With HSE06@PBE, we obtain for rhombohedral GaAlO₃ (R3̄) (+1.6% biaxial strain parallel to (0001)) a computed direct gap Eg,dir of 5.171 eV. As measured, GaAlO3 (alloy, R-3c) has a band gap of 6.45 eV (film, XPS energy-loss onset).
With HSE06@PBE, we obtain for orthorhombic HfMoO₅ (Pmn2₁) (at 2 GPa) a computed direct gap Eg,dir of 2.412 eV.
With DFT-PBEsol, we obtain for orthorhombic Pb₂ZrSnO₆ (Amm2) (at 6 GPa) a computed direct gap Eg,dir of 2.647 eV.
With DFT-r2SCAN, we obtain for orthorhombic ordered Mg₀.₅Zn₀.₅F₂ (Cmmm) ([010]–[001] shear strain: +3%) a computed direct gap Eg,dir of 5.578 eV.
Calculations on a 2D form of ordered SnS₁.₅Se₀.₅ (uniaxially strained by +3% along a shortest lattice vector) with DFT-HSE06 yield a computed direct gap Eg,dir of 1.808 eV.
With PBE0, we obtain for Pb3Ti2SiO9 (P4/mmm) a computed direct gap Eg,dir of 2.996 eV.
Calculations on 21R-SiC (+4.5% [11̄00] uniaxial strain) with GFN1-xTB (tight binding) yield a computed direct gap Eg,dir of 2.876 eV. In experiments on unstrained SiC (cubic, F-43m), the smallest direct gap is 6.0 eV (300 K).
With HSE06@PBE, we obtain for zinc-blende AlN a computed direct gap Eg,dir of 5.347 eV. Experimentally, AlN (F-43m) has a smallest direct gap of 5.93 eV (film, spectroscopic ellipsometry).
Calculations on monoclinic Cs₂N₂O₃S₃ (Pm) with HSE06@PBE yield a computed direct gap Eg,dir of 2.371 eV.
Calculations on tetragonal AgGaS₂ (ε_biax = +3% in the (001) plane, all other strains zero) with PBE0@PBE yield a computed direct gap Eg,dir of 2.514 eV. When unstrained AgGaS2 (chalcopyrite, I-42d) is measured, the band gap is 2.64 eV (298 K, direct).
Calculations on orthorhombic InGaAlSb₃ (Imm2) (+0.5% [001] uniaxial strain) with DFT-PBE yield a computed direct gap Eg,dir of 0.264 eV.
Calculations on Si2GeO6 (C222) (+1% biaxial strain in the (001) plane) with DFT-PBEsol yield a computed direct gap Eg,dir of 4.405 eV.
Calculations on trigonal WSSe (P3m1) with HSE06@PBE yield a computed direct gap Eg,dir of 1.776 eV. Measurements on WSSe (alloy, P63/mmc) find an optical gap of 1.77 eV (1 layer, micro-photoluminescence peak).
Calculations on orthorhombic Li₂FeO₃ (Cmc2₁) (ε_biax = +2% in the (100) plane, all other strains zero) with PBEsol0 yield a computed direct gap Eg,dir of 3.075 eV and a highest spin moment of any atom of 3.323 μB.
Calculations on wurtzite ZnO (P6₃mc) (-0.8% [11̄00] uniaxial strain) with HSE06@PBE yield a computed direct gap Eg,dir of 2.453 eV. Measurements on unstrained ZnO (wurtzite, P63mc) find a band gap of 3.37 eV (bulk).
With PBEsol+D3(BJ), we obtain for orthorhombic Ga₂InP₂As (Imm2) a computed direct gap Eg,dir of 0.716 eV.
With HSE06@PBE, we obtain for trigonal In₂Ga₂SSe₃ (P3m1) a computed direct gap Eg,dir of 1.273 eV.
Calculations on monoclinic RbNaH₂O₂ (Pm) (+2% biaxial strain parallel to (001)) with PBE0 yield a computed direct gap Eg,dir of 4.835 eV.
Calculations on BC8 C (+2.4% biaxial strain parallel to (110)) with PBE0@PBE yield a computed direct gap Eg,dir of 4.358 eV. As measured, unstrained C (Fd-3m) has a smallest direct gap of 7.3 eV (ultraviolet reflectance with Kramers-Kronig analysis).
With PW91, we obtain for monoclinic BaSrZr₂O₆ (Pm) (in the BaSrTi₂O₆ lattice) a computed direct gap Eg,dir of 3.638 eV.
Calculations on hexagonal AlBN₂ (P6̄m2) with GW (G₀W₀@PBE) yield a computed direct gap Eg,dir of 4.087 eV.
Calculations on Sr4As2O (I4/mmm) (-1.5% uniaxial strain along [110]) with HSE06@PBE yield a computed direct gap Eg,dir of 1.980 eV.
Calculations on HfZr3Se8 (P-3m1) (-0.8% biaxial strain in the (0001) plane) with HSE06+D3(BJ)-ATM (remark: doubtful: the step to a band edge, which was taken from another method's bands, may not hold here) yield a computed direct gap Eg,dir of 0.846 eV.
With HSE06@PBE, we obtain for rhombohedral Al₂O₃ (R3m) a computed direct gap Eg,dir of 5.758 eV. Measurements on Al2O3 (alpha (corundum), R-3c) find an optical gap of 8.7 eV (optical absorption).